DFT results

formula & space group & case & functional & remark & result & measured \\
\hline
BaCaZnS3 & Cmcm & - & HSE06+SOC & - & calculated max. energy gap near E$_{F}$ 3.140 eV; calculated occupied-unoccupied gap 3.140 eV & - \\
In$_{3}$Ga$_{4}$P$_{4}$As$_{3}$ & R3m, #160 & - & HSE06 & - & calculated max. energy gap near E$_{F}$ 0.916 eV; calculated occupied-unoccupied gap 0.916 eV & - \\
GaBP2 & P3m1 & neutral P-on-Ga antisite (site 1 of 2), 32-atom cell & HSE06 & doubtful: the k-points may have missed a band edge, or a crossing of bands & calculated max. energy gap near E$_{F}$ 0.215 eV; calculated occupied-unoccupied gap 0.215 eV & - \\
Y$_{2}$CrMnO$_{6}$ & P2$_{1}$/c, #14 & - & HSEsol & not the ground state & calculated max. energy gap near E$_{F}$ 2.216 eV; calculated occupied-unoccupied gap 2.216 eV; maximum site-projected spin moment 3.458 μ_B & - \\
Rb$_{4}$HCl$_{3}$ & Cmmm, #65 & - & HSEsol & - & calculated max. energy gap near E$_{F}$ 4.553 eV; calculated occupied-unoccupied gap 4.553 eV & - \\
beta-germanium nitride & P6$_{3}$/m, #176 & - & HSE12s & - & calculated max. energy gap near E$_{F}$ 4.160 eV; calculated occupied-unoccupied gap 4.160 eV & - \\
Cu$_{2}$HgSiS$_{3}$Te & Cm, #8 & gallium dopant on a silicon site, 1/4 substitution & HSE06 & doubtful: a missing or small moment may come from starting with too little spin, or none & calculated max. energy gap near E$_{F}$ 1.207 eV; calculated occupied-unoccupied gap 0.000 eV & - \\
Na$_{2}$MnSnSe$_{4}$ & I$\bar{4}$, #82 & chromium dopant on a manganese site, 1/4 substitution & PBEsol & - & calculated max. energy gap near E$_{F}$ 0.530 eV; calculated occupied-unoccupied gap 0.530 eV & - \\
TiGeO4 & Cm & neutral O vacancy (site 1 of 8), 36-atom cell & HLE17 & - & calculated max. energy gap near E$_{F}$ 2.007 eV; calculated occupied-unoccupied gap 2.007 eV & - \\
ScIn$_{3}$Ga$_{2}$N$_{6}$ & P3m1, #156 & neutral scandium-on-gallium antisite defect (site 1 of 2), 36-atom supercell & HSE06 & - & calculated max. energy gap near E$_{F}$ 1.974 eV; calculated occupied-unoccupied gap 1.974 eV & - \\
Sr$_{2}$CrN$_{3}$ & P$\bar{1}$, #2 & - & DD-RSH-CAM+SOC & - & calculated max. energy gap near E$_{F}$ 2.764 eV; calculated occupied-unoccupied gap 2.764 eV & - \\
cristobalite-type germanium dioxide & P4$_{1}$2$_{1}$2, #92 & platinum dopant on a germanium site, 1/8 substitution & GW (G0W0@r²SCAN) & doubtful & calculated max. energy gap near E$_{F}$ 2.606 eV & undoped GeO2 (rutile, P42/mnm): band gap = 4.68 eV (10 K, optical absorption) \\
CdHg$_{2}$S$_{2}$Se & Cmc2$_{1}$, #36 & phosphorus dopant on a sulfur site, 1/12 substitution & r²SCAN+SOC & - & calculated max. energy gap near E$_{F}$ 0.237 eV; calculated occupied-unoccupied gap 0.000 eV & - \\
Sr$_{5}$Cu$_{2}$O$_{8}$ & I4/mmm, #139 & neutral vacant strontium site (site 2 of 2), 45-atom supercell & DD-RSH-CAM & doubtful & calculated max. energy gap near E$_{F}$ 1.376 eV & - \\
InGa$_{5}$P$_{6}$ & P$\bar{4}$m2, #115 & neutral indium-on-gallium antisite defect (site 3 of 3), 24-atom supercell & HSE06 & - & calculated max. energy gap near E$_{F}$ 2.130 eV; calculated occupied-unoccupied gap 2.130 eV & - \\
Sb$_{2}$Se$_{2}$Te & R3m, #160 & sodium dopant on an antimony site (next to 6 Se), 1/14 substitution & HISS & - & calculated max. energy gap near E$_{F}$ 0.754 eV; calculated occupied-unoccupied gap 0.000 eV & - \\